Calculated properties

When Ta2W3C2N3 (P3m1, trigonal) (-0.5% (0001) biaxial strain) is calculated with DFT (PBE), the volume is 10.5 Å³ per atom. When defect chalcopyrite CdGa2Te4 is calculated with MACE-MPA-0 (machine-learned potential), the volume is 33.8 Å³ per atom. As measured, it has a volume of 31.32 Å³/atom (diffraction). When anatase HfO2 (I41/amd, tetragonal) is calculated with MACE-MPA-0+D3(BJ) (machine-learned potential), the elastic Debye temperature is 325.8 K. In the lab, HfO2 (P21/c) shows a Debye temperature of 484 K (polycrystal, from elastic constants, from sonic-resonance elastic moduli). We ran DFT (r2SCAN) on NiPt (Pm-3m, cubic) and found that its density of states within about 0.2 eV of the Fermi level is 1.477 states/eV per atom. We ran hybrid DFT (HSE06) on ordered Ga0.5Al0.5N (P3m1, trigonal) and found that its calculated band gap is 4.22 eV. When a two-dimensional structure of TiNI is calculated with DFT (PBEsol), the work function is 5.32 eV. When VWC2 (Pmm2, orthorhombic) (-4.5% biaxial strain in (001), no Poisson relaxation) is calculated with SCAN, the density of states within about 0.2 eV of the Fermi level is 0.592 states/eV per atom and the mean Fermi velocity is 3.466 10⁵ m/s. When SnTiO4 (I41md) (on the lattice of GeTiO4) is calculated with DFT (PBE), the static dielectric constant is 33.3. We ran r2SCAN+D3(BJ) on ordered In0.5Al0.5Sb (P3m1, trigonal) and found that its volume is 31.6 Å³ per atom. We ran DFT (LDA) on AgIn4 (P-6m2) (remark: doubtful) and found that its density of states within about 0.2 eV of the Fermi level is 0.330 states/eV per atom. We ran rev-vdW-DF2 on β-SnSe (-2% (010) biaxial strain) and found that its energy relative to the unstrained cell is 8.578 meV/atom and its mean in-plane stress, positive in tension is -2.457 GPa. We ran DFT (PBEsol) on AlZnInO4 (R3m) and found that its volume is 11.2 Å³ per atom. We ran AM05 on CsLi2CuO2 (I4/mmm, tetragonal) and found that its mean electron effective mass is 0.52 electron masses. We ran DFT (PBEsol) on PtPd3Ge4 (Pm, monoclinic) and found that its density is 10.48 g/cm³, its mean distance to the nearest neighbour is 2.484 Å, its lattice constant a is 5.720 Å, its lattice constant b is 3.619 Å, its lattice constant c is 6.159 Å and its β of the conventional cell is 90.02 °. When TiNb2N3 (P-3m1, trigonal) (lattice fixed to that of ZrNb2N3) is calculated with PW91, the density of states within about 0.2 eV of the Fermi level is 0.526 states/eV per atom. We ran DFT (PBEsol) on In6P5As (Pm, monoclinic) (+3% biaxial strain in (001), no Poisson relaxation) and found that its energy relative to the unstrained cell is 20.82 meV/atom and its mean in-plane stress, positive in tension is 3.966 GPa. When C (Fd-3m) (-1.5% biaxial strain in the (001) plane) is calculated with AIREBO (force field), the lowest optical phonon at the zone centre (negative if imaginary) is 1603 cm⁻¹. We ran DFT (PBEsol) on W2O3S3 (Cmmm, orthorhombic) and found that its density is 5.673 g/cm³, its mean distance to the nearest neighbour is 2.063 Å, its lattice constant a is 8.471 Å, its lattice constant b is 9.337 Å, its lattice constant c is 3.788 Å and its mean distance from the W site to its 3 nearest neighbours is 1.895 Å. We ran DFT (LDA) on ordered TiSi0.5Ge0.5 (Pmma, orthorhombic) (+1.5% (100) biaxial strain) and found that its calculated band gap is 0.00 eV. When W2MoSi6 (C222, orthorhombic) (+1.6% (100) biaxial strain) is calculated with MACE-MPA-0 (machine-learned potential) (remark: without LO-TO splitting), the highest zone-center phonon frequency is 398 cm⁻¹. When SnSbBr (P3m1) is calculated with TPSS, the density of states within about 0.2 eV of the Fermi level is 0.272 states/eV per atom and the mean Fermi velocity is 3.009 10⁵ m/s. We ran DFT (PBE) on SiSn (C2/c) (+1% biaxial strain in the (001) plane) and found that its volume is 27.7 Å³ per atom. We ran PET-OMAD-S (machine-learned potential) on GeSi2N4 (Pm, monoclinic) (uniaxial [010] strain of -1%) and found that its volume is 11.0 Å³ per atom. We ran DFT (PBEsol) on Zr2Zn (I4/mmm) and found that its volume is 19.5 Å³ per atom.